DFT results

Task: estimate the SevenNet-l3i5 (machine-learned potential) result for a neutral vacant Al site (Va(Al)) (9-fold site) in RhAl5 (I4/mcm) (48-atom cell, Al-rich).
Answer: defect formation enthalpy ΔHf 1.0 eV

Q: What does r²SCAN give for In2Ga3P2Sb3 (Cm)?
A: The ΔEf is -0.3 eV per atom.

Task: estimate the HSE result for an In atom occupying a Ga lattice site (In(Ga)) (site 1 of 4) in Ga6P2As3Sb (Pmm2) (1 in 12).
Answer: computed largest gap near EF 1.021 eV and computed occupied-unoccupied gap 1.021 eV

Task: estimate the PET-MAD-S 1.6 (machine-learned potential) result for a B-on-Zn substitution (site 2 of 4) in Hg₃Zn₄Te₇ (P1, no. 1) (site fraction 1/8).
Answer: substitutional energy 2.8 eV

Task: estimate the GGA-PBEsol result for RhCoP (P4/nmm).
Answer: DOS near EF (about ±0.2 eV) 0.776 states/eV per atom

Q: What does r²SCAN give for a neutral P vacancy (site 3 of 3) in Ga3AlNP3 (R3m) (32-atom cell)?
A: The DOS near EF (about ±0.4 eV) is 0.099 states/eV per atom.

Q: What does LDA give for TaMoSi2C4 (P3m1)?
A: The DOS near EF (about ±0.4 eV) is 0.385 states/eV per atom.

Task: estimate the r²SCAN result for the (11-20) surface plane of CoPdNi4 (P3m1) (5.1 Å film).
Answer: DOS near EF (about ±0.2 eV) 0.907 states/eV per atom, spin polarization near EF -62.02 % and maximum local spin moment 2.045 μB

Task: estimate the HSE12s result for the (001) surface plane of rock-salt indium(II) selenide (Fm-3m) (11.6 Å film) (remark: doubtful).
Answer: work function φ 4.3 eV
When InSe (R3m) is measured, the work function is 4.5 eV ((001) face, XPS secondary-electron cutoff).

Q: What does GGA-PBEsol give for AgCd2AlO4 (I-42m)?
A: The volume is 14 Å^3/atom.

Task: estimate the AM05 result for Pd7SeTe8 (Cm) (far pair).
Answer: DOS near EF (about ±0.4 eV) 0.555 states/eV per atom

Q: What does GGA-PBEsol give for MnCoGe (P-62m)?
A: The DOS near EF (about ±0.2 eV) is 0.596 states/eV per atom, the spin polarization near EF is -22.68 %, the G_VRH is 62.88 GPa, the Young's modulus (Voigt–Reuss–Hill average) is 168.1 GPa, the C11 is 241.0 GPa and the C12 is 107.4 GPa.

Q: What does r²SCAN give for Y6CuBi2 (P31m)?
A: The spin polarization near EF is 8.42 % and the maximum local spin moment is 0.549 μB.

Q: What does GGA-PBEsol give for the (100) surface plane of HfMoGe (Pnma) (10.4 Å film)?
A: The DOS near EF (about ±0.2 eV) is 0.595 states/eV per atom.

Q: What does r²SCAN give for Zr2Sn (P4/nmm)?
A: The ΔEf is -0.5 eV per atom.

Q: What does GGA-PBEsol give for Ta8Nb5 (P-1)?
A: The K0 is 199 GPa.

Q: What does GGA-PBEsol give for a neutral vacant Al site (Va(Al)) (4-fold site) in MgZnAl4O8 (R3m) (56-atom cell) (remark: doubtful: the moment doesn't fit the electron count, so bands are partly filled on this k-mesh)?
A: The computed largest gap near EF is 3.723 eV and the computed occupied-unoccupied gap is 0.000 eV.

Task: estimate the rVV10 result for a Ga atom occupying an In lattice site (Ga(In)) (site 2 of 6) in In6Se5S (P3m1) (1 in 18).
Answer: substitutional energy -0.1 eV

Q: What does r²SCAN give for the (110) surface plane of L21 YCu2In (4.6 Å film)?
A: The surface formation energy is 1.2 J/m2.

Task: estimate the GGA-PBEsol result for the (101) surface plane of Zr2N2O (I4/mmm) (7.5 Å film).
Answer: ionization potential 5.0 eV

Q: What does MS-B86bl give for Cr substituting for V (next to 4 Se and 2 Te) in Mo2V2Se7Te (Cm) (1 in 4) (remark: doubtful: it includes the strain energy of another functional's geometry)?
A: The substitutional energy is 1.0 eV.

Task: estimate the r²SCAN result for the (0001) surface plane of Ni2Se3 (R-3c) (13.0 Å film).
Answer: DOS near EF (about ±0.4 eV) 0.559 states/eV per atom

Task: estimate the GGA-PBEsol result for the (10-10) surface plane of Pd6InBi2 (P-62m) (19.5 Å film).
Answer: work function φ 4.4 eV

Q: What does TM give for the (001) surface plane of Sb5Se8 (F-43m) (17.5 Å film) (remark: doubtful: the cells may differ in a second way, such as a distortion that only some of them made, so their differences needn't come from the stated change)?
A: The work function φ is 4.6 eV.